First-principles data

Cd$_{3}$ZnTe$_{2}$Se$_{2}$ (Cmm2, No. 35), biaxially strained by +1% in the (010) plane, cell otherwise fixed
functional: PBE
computed band gap: 0.43 eV

TaVO$_{5}$ (Pmn2$_{1}$, No. 31), (010) plane strained biaxially by -0.8%
functional: PBE0+D3(BJ)
computed band gap: 4.03 eV

Ge4SSe3 (P-1)
functional: HSE06@PBE
remark: doubtful: the k-points may have missed a band edge, or a crossing of bands
computed band gap: 1.46 eV
measured: GeS0.25Se0.75 (alloy, Pnma): band gap 1.27 eV (nanostructure, diffuse reflectance)

InGa4AlN6 (Cm)
functional: HSE06@PBE
computed band gap: 2.79 eV

Hf$_{3}$Si$_{5}$C$_{4}$Ge$_{4}$ (P3m1, No. 156), at 5 GPa
functional: LAK
computed band gap: 0.00 eV

RhO2 (P42/mnm), +2.25% uniaxial strain along [110], other dimensions held
functional: PBEsol
computed band gap: 0.00 eV

Ba$_{4}$Zn$_{2}$AsPBi$_{2}$ (Cm, No. 8), (001) plane strained biaxially by +3%
functional: HSE06@PBE
computed band gap: 0.78 eV

ordered MgS$_{0.5}$Se$_{0.5}$ (P3m1, No. 156), under uniaxial strain of +1% in the [0001] direction
functional: GW (G0W0 from PBE)
computed band gap: 4.37 eV